Computed values

According to HSE06, NbFeSb half-Heusler has a calculated smallest direct gap of 2.029 eV.
At the PBEsol level, SnGe in F-43m shows a bulk modulus of 53 GPa.
According to PBEsol, W3Mo2 in R-3m has a resistivity times mean free path, ρλ (along c) of 7.353 10⁻¹⁶ Ω m².
At the HSE03 level, ordered Ge0.5Si0.5O2 in Cmmm, no. 65 shows a calculated band gap of 4.89 eV.
At the MACE-MPA-0 (machine-learned potential) level, AlBAs2 in R3m, no. 160 (under biaxial strain of +0.8% in the (0001) plane) shows a volume of 19.2 Å³/atom.
At the LDA level, CaTl in R-3m, no. 166 shows a density of states within about 0.4 eV of the Fermi level of 0.474 states/eV per atom.
At the PBEsol level, AuAg2Sn in P-6m2, no. 187 shows a volume of 18.8 Å³/atom.
As measured, CsCl (Pm-3m) has a volume of 35.04 Å³/atom (diffraction). At the PBEsol level, CsCl in R-3m, no. 166 shows a volume of 33.7 Å³/atom.